Simulation summary

* PtSnS2Se2 in P3m1, No. 156, Te atom occupying a S lattice site (Te(S)) (next to 3 Pt), on 1 of 8 sublattice sites: PET-OMat-S+D3(BJ) (machine-learned potential) substitution energy 0.16 eV
* zircon-type LuPO4 in I41/amd, neutral O interstitial, 36-atom cell, from the pure elements: MACE-MPA-0 (machine-learned potential) E_form 2.47 eV
* Ir2RuWO8 in P2/m, No. 10: DFT-PBEsol (remark: doubtful: it includes the strain energy of another functional's geometry) E_form -1.21 eV atom⁻¹
* AuHf2(001) in I4/mmm, No. 139, d_slab = 11.6 Å: DFT-PBEsol specific surface energy 2.91 J/m^2
* GaAlAsSb in R3m, (11-20) surface, 4.2 Å film: DFT-PBE ionisation energy 5.18 eV
* K4BePAs in R3m: PET-MAD-S 1.6 (machine-learned potential) polycrystalline shear modulus in the Voigt-Reuss-Hill approximation 8.05 GPa, polycrystalline Young's modulus (Hill) 21.18 GPa, single-crystal elastic constant C11 33.16 GPa, single-crystal elastic constant C12 12.70 GPa, single-crystal elastic constant C13 8.72 GPa, single-crystal elastic constant C33 46.95 GPa
* B2 InY: DFT-PBEsol calculated bandgap 0.00 eV
* ZnCdO2 in P3m1, No. 156, F atom occupying an O lattice site (F(O)) (next to 4 Zn), on 1 of 16 sublattice sites: PBEsol+D3 (remark: doubtful: it includes the strain energy of another functional's geometry) substitution energy -0.69 eV
* SnGeSi14 in P-42m, No. 111, Ga atom occupying a Si lattice site (Ga(Si)) (site 1 of 5), on 1 of 28 sublattice sites: DFT-PBE substitution energy 0.51 eV
* BiSbSe2Te in R3m, No. 160, nanosheet, 3L: PBE+D3(BJ) ionisation energy 5.24 eV
* TiBi2MgO6(11-20) in R-3, No. 148, d_slab = 8.5 Å: DFT-PBEsol conduction band minimum below the vacuum level 3.94 eV
* GeSi3C4 in P3m1, No. 156, As atom occupying a C lattice site (As(C)) (site 4 of 4), on 1 of 16 sublattice sites: LAK calculated maximum gap around the Fermi energy 0.635 eV, calculated energy gap between occupied and unoccupied states 0.000 eV
* beta-gallium(II) selenide: PBE+D3(BJ) calculated bandgap 0.84 eV [experimental value: band gap 2.0 eV]
* Hf2CSi in Imm2, No. 44: SevenNet-0 (machine-learned potential) V/N 14.7 Å³/atom
* Sc3Y2N5 in Immm, No. 71, Si atom occupying a N lattice site (Si(N)) (next to 4 Sc and 2 Y), on 1 of 15 sublattice sites: HSEsol (remark: doubtful: the moment doesn't fit the electron count, so bands are partly filled on this k-mesh) calculated maximum gap around the Fermi energy 0.253 eV, calculated energy gap between occupied and unoccupied states 0.000 eV, net spin magnetization integrated over the cell 1.494 μB, maximum site-projected spin moment 0.256 μB
* VMoS4 in P-6m2, No. 187, neutral S monovacancy (v(S)) (next to 3 V), 24-atom cell, μi = μi(pure element): MACE-MPA-0 (machine-learned potential) (remark: doubtful: it includes the strain energy of another functional's geometry) E_form 1.31 eV
* 1T-vanadium ditelluride in P-3m1, No. 164: HSEsol maximum site-projected spin moment 1.717 μB
* LiYS2 in R-3m, (11-20) surface, 3.9 Å film: HSE06@PBE calculated bandgap 4.19 eV
* fluorite-type SrCl2 in Fm-3m, Ag substituting for Sr, 1 in 8: DFT-r2SCAN net spin magnetization integrated over the cell 0.996 μB, maximum site-projected spin moment 0.232 μB
* PdSeS in P2_1/c, No. 14, neutral Pd monovacancy (V(Pd)) (site 1 of 2), 24-atom cell, μi = μi(pure element): rev-vdW-DF2 E_form 1.37 eV
* Pb3S2Se(11-20) in P-3m1, No. 164, d_slab = 4.2 Å: rev-vdW-DF2 calculated bandgap 1.57 eV
* MgS2 in R-3m: DFT-r2SCAN E_form -1.03 eV atom⁻¹
* SnZnAg2O4 in C2/m, No. 12: DFT-PBE a-axis length 12.80 Å, unit-cell edge length b 3.209 Å, lattice parameter c 5.547 Å, crystallographic density Dx 6.836 g cm⁻³, mean nearest-neighbour (NN) spacing 2.096 Å, conventional unit cell angle β 98.54 deg
* Mo2PbCaO8 in I-4, No. 82, Cl atom occupying an O lattice site (Cl(O)) (site 1 of 2), 6.25% Cl substitution: DFT-r2SCAN net spin magnetization integrated over the cell 1 μB, maximum site-projected spin moment 0.400 μB